First-principles data

Q: What does DFT (PBEsol) give for a Pt-on-Au substitution in cubic rubidium auride (space group Pm-3m, no. 221) (doped with 12.5% platinum) (remark: doubtful)?
A: The total spin moment per cell is 0.481 Bohr magnetons and the maximum spin magnetic moment on a single atom is 0.341 Bohr magnetons.

Q: What does DFT (PBEsol) give for rhombohedral Ge3Si3N8 (space group R3, no. 146)?
A: The computed largest spacing between adjacent energy levels near the Fermi level is 2.806 eV and the computed energy separation between the highest filled and lowest empty states is 2.806 eV.

Task: estimate the DFT-LDA result for a (001) film of Ag (about 8 Å thick, with Pt for the outermost Ag).
Answer: vacuum work function 6.07 eV

Task: estimate the DFT (PBEsol) result for orthorhombic SnSiO4 (space group C2221, no. 20).
Answer: formation energy -2.11 eV per atom

Task: estimate the DFT-LDA result for a Pb-on-Sc substitution (site 2 of 3) in trigonal InSc3Al2N6 (space group P3m1, no. 156) (1 in every 9 substituted).
Answer: computed largest spacing between adjacent energy levels near the Fermi level 1.090 eV and computed energy separation between the highest filled and lowest empty states 0.017 eV

Q: What does rev-vdW-DF2 give for a nanosheet of orthorhombic Ge2TeSe (space group Pmc21, no. 26) (3 layers thick) (remark: doubtful)?
A: The conduction band minimum below the vacuum level is 3.82 eV.

Q: What does DFT (PBEsol) give for a (100) slab of orthorhombic TiMoSi2 (space group Pmn21, no. 31) (4.0 Å thick film)?
A: The N(E) within ~0.2 eV of EF is 0.881 states/eV per atom.

Q: What does PET-OMat-S (machine-learned potential) give for tetragonal Co2NiRuSi8 (space group I4/mmm, no. 139)?
A: The mean atomic volume is 13.6 Å^3/atom.

Q: What does DFT (PBEsol) give for a neutral P-on-In antisite defect (site 1 of 4) in monoclinic In4GaP3As2 (space group Cm, no. 8) (30-atom cell, chemical potentials of the pure elements)?
A: The formation enthalpy is 1.77 eV.

Q: What does r²SCAN+D3(BJ) give for a (100) slab of monoclinic indium sesquioxide (space group C2/m, no. 12) (17.4 Å thick film)?
A: The E_vac − E_VBM is 6.53 eV.
In experiments on In2O3 (Ia-3), the ionisation energy is 8.15 eV.

Q: What does DFT (PBEsol) give for a (010) slab of monoclinic Pt2GeCO2 (space group Pc, no. 7) (16.2 Å thick film)?
A: The specific surface energy is 1.01 J m⁻².

Q: What does HSE06@PBE give for a (10-10) slab of zinc monoxide (11.2 Å thick film)?
A: The E_vac − E_VBM is 7.34 eV.
Experiment gives the (10-10) surface of ZnO (P63mc) an ionisation energy of 7.82 eV ((10-10) face).